Simulation summary

## InScY2O6 (R-3, No. 148)
GW (G0W0 from HSE06) results
calculated bandgap: 6.12 eV

## RbNaPb2P2 (P3m1)
DFT-PBEsol results
remark: doubtful
static relative permittivity: 15.3

## Ir3La4Ge (Pmm2, No. 25)
DFT-r2SCAN results
cell volume per atom: 24.8 Å³ per atom

## CrVB4 (Pmma, No. 51)
rVV10+SOC results
total magnetic moment per atom: 0.20 μB/atom

## Ta2LaKO6 (Fm-3m, No. 225)
SCAN results
calculated bandgap: 0.00 eV

## Cr5B3 (I4/mcm, No. 140), +1.5% (001) biaxial strain, out-of-plane dimension fixed
SCAN+rVV10 results
density of states within about 0.4 eV of the Fermi energy: 0.762 states/eV per atom
strain energy per atom: 9.125 meV/atom
mean biaxial stress (tension positive): 10.83 GPa

## NiAs-type TiTe
LDA+SOC results
density of states within about 0.2 eV of the Fermi energy: 0.816 states/eV per atom

## Al6TeO12 (R-3)
SOGGA11 results
remark: doubtful
harmonic mean of the directional hole effective masses: 1.206 m0

## NbAlBa2O6 (Fm-3m, No. 225)
DFT-HSE06 results
calculated bandgap: 4.56 eV

## AlPO4 (P6_422, No. 181), (0001) plane strained biaxially by +1%
DFT-PBEsol results
cell volume per atom: 14.5 Å³ per atom
lab value: unstrained AlPO4 (P3121): volume = 12.86 Å³/atom (diffraction)

## Pb5CdSe3S3 (P4/mmm)
SOGGA results
E_form: -0.48 eV per atom

## Pd4SrO8 (R-3m, No. 166), lattice parameters set to SrNi4O8 values
DFT-PBEsol results
remark: doubtful: a missing or small moment may come from starting with too little spin, or none
calculated bandgap: 0.00 eV